Q: What does PBE0 give for barium zinc oxysulfide (Cmcm)?
A: The unit-cell edge length a is 3.961 Å, the lattice constant b is 12.911 Å and the lattice constant c is 6.119 Å.
Measurements on it find a = 3.962, b = 12.854, c = 6.117 Å (240 K, diffraction, on the paper's own axes).

Task: estimate the r2SCAN result for cubic perovskite potassium manganese fluoride (Pm$\bar{3}$m).
Answer: unit-cell edge length a 4.186 Å
As measured, KMnF3 (Pm-3m) has a = 4.189 Å (cubic perovskite, 298 K).

Q: What does vdW-DF-cx give for spinel CoCr2O4 (Fd-3m)?
A: The unit-cell edge length a is 8.253 Å.
Measurements on it find a = 8.334 Å (cubic spinel, 298 K, powder XRD).

Q: What does AM05 give for Fe$_{2}$BaSe$_{3}$ (Pnma)?
A: The unit-cell edge length a is 11.559 Å, the lattice constant b is 5.306 Å and the lattice constant c is 8.926 Å.
Experiment gives it a = 12, b = 5.471, c = 9.216 Å (300 K, diffraction, on the paper's own axes).

Q: What does vdW-DF2 give for Sn$_{3}$Hf$_{5}$ (P6$_{3}$/mcm)?
A: The unit-cell edge length a is 8.604 Å and the lattice constant c is 5.843 Å.
In experiments on it, a = 8.39 Å (Mn5Si3 type).

Task: estimate the BLYP result for AuNb$_{3}$ (Pm$\bar{3}$n).
Answer: unit-cell edge length a 5.313 Å
In experiments on AuNb3 (Pm-3n), a = 5.203 Å (A15, arc-melted, annealed 1 week at 1400 C).

Q: What does revPBE+D3 give for Rh$_{2}$GdSi$_{2}$ (I4/mmm)?
A: The unit-cell edge length a is 4.002 Å and the lattice constant c is 9.884 Å.
Measurements on it find a = 4.042, c = 9.986 Å (ThCr2Si2-type tetragonal, powder X-ray diffraction).

Task: estimate the r2SCAN+D4 result for C15 Ir$_{2}$Y.
Answer: unit-cell edge length a 7.519 Å
When it is measured, a = 7.5 Å (diffraction).

Q: What does RPBE give for Fe2BP3O12 (P63/m)?
A: The unit-cell edge length a is 8.255 Å and the lattice constant c is 7.635 Å.
As measured, Fe2BP3O12 (P63/m) has a = 8.035, c = 7.416 Å (hexagonal, single crystal).

Q: What does SCAN give for Ti$_{2}$Sm$_{2}$O$_{5}$S$_{2}$ (I4/mmm)?
A: The unit-cell edge length a is 3.809 Å and the lattice constant c is 23.069 Å.
In experiments on it, a = 3.819, c = 22.964 Å (diffraction).

Q: What does SCAN give for rock-salt thorium mononitride (Fm$\bar{3}$m)?
A: The unit-cell edge length a is 5.160 Å.
Experiment gives it a = 5.159 Å (fcc).

Task: estimate the HSE06+D3 result for alpha-terbium.
Answer: unit-cell edge length a 3.562 Å and lattice constant c 5.685 Å
As measured, it has a = 3.604, c = 5.698 Å (hexagonal).

Task: estimate the LDA result for Ti$_{2}$Na$_{2}$Sb$_{2}$O (I4/mmm).
Answer: unit-cell edge length a 4.043 Å and lattice constant c 16.388 Å
As measured, it has a = 4.153, c = 16.56 Å (diffraction).

Task: estimate the rVV10 result for BiTaO4 (Pnna).
Answer: unit-cell edge length a 5.743 Å, lattice constant b 11.898 Å and lattice constant c 5.033 Å
As measured, it has a = 5.638, b = 11.773, c = 4.961 Å (diffraction, on the paper's own axes).

Task: estimate the PBE0 result for CdHgSBr (Cmmm).
Answer: unit-cell edge length a 9.739 Å, lattice constant b 17.089 Å and lattice constant c 5.465 Å

Task: estimate the LDA result for PdK$_{2}$Se$_{10}$ (Pbam).
Answer: unit-cell edge length a 8.025 Å, lattice constant b 15.941 Å and lattice constant c 10.706 Å

Task: estimate the BLYP result for Co$_{3}$Nb (P6$_{3}$mc).
Answer: unit-cell edge length a 4.768 Å and lattice constant c 15.699 Å

Task: estimate the RPBE result for Ba2GdInTe5 (Cmc21).
Answer: unit-cell edge length a 4.653 Å, lattice constant b 21.108 Å and lattice constant c 14.545 Å
Measurements on it find a = 4.501, b = 20.064, c = 14.078 Å (153 K, diffraction, on the paper's own axes).

Task: estimate the optB86b-vdW result for lithium metaborate (P2$_{1}$/c).
Answer: unit-cell edge length a 5.879 Å, lattice constant b 4.381 Å, lattice constant c 6.369 Å and β angle 115.83 °
Measurements on LiBO2 (P21/c) find a = 5.853, b = 4.346 Å (monoclinic, infinite BO2 chains, single crystal, P2_1/c setting, single-crystal XRD, on the paper's own axes).

Q: What does optB88-vdW give for Ti3O5(OH)2 (C2/m)?
A: The unit-cell edge length a is 15.973 Å, the lattice constant b is 3.742 Å, the lattice constant c is 9.484 Å and the β angle is 98.51 °.

Q: What does r2SCANh give for K3Ta2AsSe11 (Cc)?
A: The unit-cell edge length a is 15.043 Å, the lattice constant b is 13.190 Å, the lattice constant c is 10.055 Å and the β angle is 100.08 °.

Q: What does MS2 give for gamma-Ni$_{31}$Si$_{12}$?
A: The unit-cell edge length a is 6.589 Å and the lattice constant c is 12.108 Å.
When it is measured, a = 6.671 Å (trigonal P321, diffraction).

Task: estimate the PBE result for calcium tetraborate (P2$_{1}$/c).
Answer: unit-cell edge length a 7.939 Å, lattice constant b 9.933 Å, lattice constant c 14.564 Å and β angle 120.67 °

Task: estimate the HSE06 result for TiCoSn (F-43m).
Answer: unit-cell edge length a 6.002 Å
Measurements on it find a = 5.997 Å (C1_b half-Heusler, 298 K).